First-principles data

| Formula | Space group | System | experiment | Functional | Remark | Theoretical band gap [eV] |
|---|---|---|---|---|---|---|
| Ga3AlN4 | No. 8 | +1% biaxial strain in the (001) plane | Ga3AlN4 (alloy, P63mc): band gap = 3.95 eV (film, 106 nm, 300 K, spectroscopic ellipsometry) | HSE06@PBE | - | 3.32 |
| BeHgF3 | No. 221 | - | - | LDA | - | 0.00 |
| InGa5P6 | No. 8 | +3% biaxial strain in the (001) plane | - | PBE | - | 0.74 |
| Ba3CdF8 | Pm | -1.2% uniaxial strain along [100] | - | HSE06@PBE | - | 6.93 |
| Rb2NiTe2 | No. 71 | -2% uniaxial strain along [010] | - | PBE0 | - | 1.86 |
| Ag6InSn | No. 25 | - | - | PBE | - | 0.00 |
| Sr2HfZrO6 | No. 124 | +0.75% biaxial strain in the (001) plane | - | RPBE | - | 3.83 |
| T2-phase NaNbO3 | - | +1% biaxial strain in the (110) plane | unstrained NaNbO3 (perovskite, Pbcm): band gap = 3.3 eV | HSE06@PBE | - | 3.45 |
| HfZrS4 | - | 2D form | - | HSE06@PBE | - | 2.02 |
| AlBN2 | P3m1 | -3.6% biaxial strain in the (0001) plane, other dimensions held | - | HSE06 | - | 5.08 |
| Mg5ZnO6 | No. 157 | - | - | HSE06@PBE | - | 4.68 |
| SnGeSb2Te5 | No. 8 | +1% biaxial strain in the (010) plane | - | HSE06 | - | 0.00 |
| rock-salt NaCl | Fm-3m | - | band gap = 8.6 eV (298 K) | GW (G₀W₀@PBE) | - | 8.04 |
| Hg6ZnSeTe6 | R3m | - | - | PBE+D3(BJ) | - | 0.00 |
| B20 PtAl | P213 | - | band gap = 0 eV (a metal, no gap) | revPBE | - | 0.00 |
| In3Ag5S4 | No. 8 | at 1 GPa | - | PBEsol | - | 0.00 |
| Sn2Ge2STe3 | No. 8 | - | - | PBEsol0 | - | 1.37 |
| Sn3SiO8 | No. 65 | - | - | PBE | - | 1.11 |
| Ga3AlO6 | No. 8 | at 8 GPa | Al0.5Ga1.5O3 (alloy, monoclinic beta, C2/m): band gap = 5.15 eV (film, XPS energy loss onset) | PBE0@PBE | - | 5.34 |
| Zn3SeTe2 | No. 156 | - | - | HSE06 | - | 1.66 |
| ScInTe2H2 | No. 25 | on the lattice of ScGaTe2H2 | - | LDA | - | 0.00 |
| Li2SbNbO6 | No. 123 | - | - | PBE | - | 0.94 |
| Ga2O3 | R-3 | on the lattice of Al2O3 | unstrained Ga2O3 (C2/m): band gap = 4.9 eV (bulk) | HSEsol | - | 5.74 |
| WMoO4 | - | 2D form | - | HSE06@PBE | - | 1.94 |
| YSc2AlN4 | No. 5 | +0.75% biaxial strain in the (100) plane | - | LDA | - | 0.23 |
| LaSc2F9 | No. 65 | - | - | HSE03 | - | 8.32 |
| GeBi3SbTe7 | P3m1 | - | - | PBE0@PBE | doubtful: the step to a band edge, which was taken from another method's bands, may not hold here | 1.01 |
| PbCdS2 | No. 156 | - | - | HSE06@PBE | - | 1.84 |
| Sc2In2AlN5 | No. 160 | +1.6% biaxial strain in the (0001) plane, other dimensions held | - | PBEsol | - | 0.98 |
| Mg4CBr4 | I4/mmm | at 6 GPa | - | GW (G₀W₀@PBE) | - | 1.97 |
| V2Sn2S7Se | No. 8 | no spin | - | rSCAN | - | 0.00 |
| GeSiO4 | No. 113 | - | - | AM05 | - | 2.63 |